Formula & Symmetry & System & Theory & Remark & Result & observed \\
\hline
BiCs$_{2}$SbTe$_{4}$ & Pm & periodic 2/2 multilayer & r²SCAN & - & average volume per atom 40.7 Å³ per atom & - \\
BaCaAg4 & Pmmm & 1 + 1 superlattice & PBEsol+D3(BJ) & doubtful: it relaxed to a cell whose proportions differ from the given one's by over 8% & average volume per atom 23.3 Å³ per atom & - \\
SnAuU & P6$_{3}$/mmc & - & GGA-PBEsol & - & density of electronic states g(E) within roughly 0.4 eV on either side of the Fermi level 1.528 states/eV per atom; spin polarisation near the Fermi level 44.85 %; maximum local spin moment 2.521 μB & SnAuU (alloy, P63/mmc): ordered moment = 1.1 μB (for U, neutron powder diffraction) \\
SnCo$_{2}$Mn & Fm$\bar{3}$m & - & HSE & doubtful: it includes the strain energy of another functional's geometry & E$_{f}$ -0.13 eV per atom & formation enthalpy = -62.5 kJ/mol (give or take 0.029, at 298 K, by direct synthesis calorimetry) \\